1. B₂ScV (010) surface (P2₁/m), 9.2 Å film: r2SCAN+rVV10 WF 3.66 eV
2. BiSSbTe₂, P at the Te position (P_{Te}) (next to 2 Bi and 1 Sb) in a sheet, 25% P: revPBE (remark: doubtful) WF 4.28 eV
3. delta-WN (P-6m2), (11-20) surface, 8.5 Å film: DFT (PBEsol) WF 4.55 eV [observed: WN (phase not stated): work function 5 eV]
4. rock-salt ScN (Fm-3m), (110) surface, 11.1 Å film: PBE+D2 WF 3.14 eV
5. Ba₂Mg (101) surface (I4/mcm), 14.0 Å film: DFT (PBEsol) WF 2.52 eV
6. MoIr (P-6m2), (11-20) surface, 9.6 Å film: PW91 WF 4.19 eV
7. CaLi₂Si (110) surface (P4/mmm), 7.5 Å film: DFT (PBE) WF 3.11 eV
8. copper (Cu), film, in (001) orientation,, about 7 Å thick, with Sn for the outermost Cu: PBE+D3(BJ) WF 3.88 eV
9. barium monosilicide (BaSi), film, in (100) orientation,, about 7 Å thick, with Ca for the outermost Ba: r2SCAN+D4 WF 3.56 eV
10. hcp aluminium (101̄0) surface (P6₃/mmc), 14.8 Å film: DFT (PBE) WF 4.24 eV [observed: Al (phase not stated): work function 4.2 eV (average over surfaces)]
11. cobalt monoboride (CoB) (Pnma), (100) surface plane, 7.6 Å film: DFT-LDA WF 4.33 eV
12. palladium diselenide (PdSe₂) (Pa3̄), (010) surface plane, 6.3 Å film: DFT (PBE) WF 5.11 eV [observed: PdSe2 (puckered pentagonal layered, Pbca): work function 4.88 eV (film, 20 layers, Kelvin probe force microscopy)]
13. CaCoNiP₂ (100) surface (I4̄m2), 7.7 Å film: PW91 WF 3.95 eV
14. N₃NbTa₂ (010) surface (Imm2), 4.5 Å film: DFT (PBEsol) WF 4.29 eV
15. B2 HfRu (110) surface, 13.6 Å film: vdW-DF-cx WF 4.04 eV
16. Ni2GeSi (Pmn21), (010) surface, 16.2 Å film: DFT (PBE) WF 4.68 eV
17. beta-tin-type indium(III) antimonide (100) surface (I4̄m2), 11.6 Å film: r2SCAN+SOC WF 4.48 eV [observed: InSb (F-43m): work function 4.77 eV (300 K, photoelectric emission)]
18. antifluorite diiridium phosphide (111) surface, 9.7 Å film: DFT (PBE) WF 4.96 eV
19. B₂FeNi, film, in (010) orientation,, about 9 Å thick (on the ordered crystal's own axes): DFT-LDA WF 5.39 eV
20. Co₃La₂ (110) surface (Cmce), 6.4 Å film: r2SCAN meta-GGA (remark: doubtful) WF 3.01 eV
21. NbO₄Ti (100) surface (I4̄m2), 7.8 Å film: DFT (PBE) WF 3.77 eV
22. Ga₃Zr, film, in (100) orientation,, about 10 Å thick, with Al for the outermost Ga: DFT (PBEsol) WF 4.32 eV
23. orthorhombic PtSi (Pnma), (010) surface, 5.4 Å film: DFT (PBE) WF 4.79 eV [observed: PtSi (Pnma): work function 5.4 eV (approximate mid-value of reported values)]
24. eta-AuSn₄ (001) surface (Ccce), 9.7 Å film: DFT (PBE) WF 4.39 eV
25. LaCu2Ge2 (I4/mmm), (100) surface, 8.5 Å film: DFT (PBE) WF 3.91 eV
26. Co₂FePt₃ (010) surface (C2/m), 3.8 Å film: WC WF 4.87 eV
27. niobium(IV) carbide (NbC) (P6₃/mmc), (112̄0) surface plane, 6.2 Å film: DFT (PBEsol) WF 3.95 eV [observed: NbC (Fm-3m): work function 3.8 eV]
28. indium metal (In), film, in (100) orientation,, about 8 Å thick, with Ag for the outermost In: DFT (PBE) WF 4.25 eV
29. AuIn₂Sb₂ (001) surface (P2/c), 11.4 Å film: PBE+D3(BJ) WF 4.30 eV
30. zincblende gallium bismide (110) surface (F4̄3m), 6.7 Å film: DFT (PBEsol) WF 4.25 eV
31. CN₂Nb₂W (112̄0) surface (P3m1), 7.4 Å film: DFT (PBE) WF 4.20 eV
32. α-molybdenum digermanide (001) surface, 8.5 Å film: DFT (PBEsol) WF 4.04 eV